With DFT-PBEsol, we obtain for ordered Pb₂PI₀.₅Br₀.₅ (space group P2/m, monoclinic) a volume of 29.4 Å³ per atom.
With mBEEF, we obtain for Ni4MnGe3 (space group Im-3m) (remark: not the ground state) a volume of 12.1 Å³ per atom.
Calculations on CaCl2-type RuO₂ (space group Pnnm, orthorhombic) with DFT-r2SCAN yield a volume of 10.4 Å³ per atom. In experiments on RuO2 (P42/mnm), the volume is 10.45 Å³/atom (diffraction).
Calculations on Ir₂PdGa₃ (space group P4/mmm, tetragonal) with DFT-PBEsol yield a volume of 14.0 Å³ per atom.
With MACE-MPA-0 (machine-learned potential), we obtain for Mn₄CoPd (space group P4/mmm, tetragonal) a volume of 13.0 Å³ per atom.
Calculations on TaAg₂Cu₃ (space group P4mm, tetragonal) with DFT-HSE06 yield a volume of 14.9 Å³ per atom.
Calculations on TaCuGa2 (space group P4/mmm) with DFT-r2SCAN yield a volume of 14.6 Å³ per atom.
With DFT-PBEsol, we obtain for alpha-Zn₂V₂O₇ ((001) in-plane biaxial strain of +2%) a volume of 13.5 Å³ per atom. Measurements on unstrained Zn2V2O7 (C2/m) find a volume of 12.71 Å³/atom (diffraction).